Calculated properties

Q: What does HSE06 hybrid DFT give for CaGe2O5 in P-1 (-1.5% biaxial strain in the (001) plane)?
A: The cell parameter a is 5.374 Å, the unit-cell parameter b is 5.438 Å, the c-axis lattice parameter is 6.920 Å, the mass density is 4.919 g/cc, the mean nearest-neighbour distance is 1.828 Å and the shortest O nearest-neighbour distance is 1.738 Å.
Experimentally, CaGe2O5 (P-1) has c = 6.862 Å (powder X-ray diffraction, on the paper's own axes). Experimentally, unstrained CaGe2O5 (phase not stated) has a density of 4.86 g/cm³.

Task: estimate the HSE06 hybrid DFT result for CaZrSeO6 in P312 (-1.6% biaxial strain in the (11-20) plane).
Answer: cell parameter a 5.153 Å, c-axis lattice parameter 4.879 Å, mass density 4.472 g/cc, mean nearest-neighbour distance 1.887 Å, shortest O nearest-neighbour distance 1.787 Å and largest O–ligand distance in the first coordination shell 1.799 Å

Q: What does r2SCAN meta-GGA give for Ti2TaSn in P42/mmc?
A: The cell parameter a is 5.232 Å, the c-axis lattice parameter is 5.289 Å, the mass density is 9.069 g/cc, the mean nearest-neighbour distance is 2.689 Å, the shortest Ta nearest-neighbour distance is 2.644 Å and the largest Ta–ligand distance in the first coordination shell is 3.205 Å.

Q: What does r2SCAN meta-GGA give for the Pt-Co-Ni-Al compound PtCoNi2Al4 in Amm2?
A: The cell parameter a is 2.987 Å, the unit-cell parameter b is 5.779 Å, the c-axis lattice parameter is 11.50 Å, the mass density is 8.020 g/cc and the mean nearest-neighbour distance is 2.496 Å.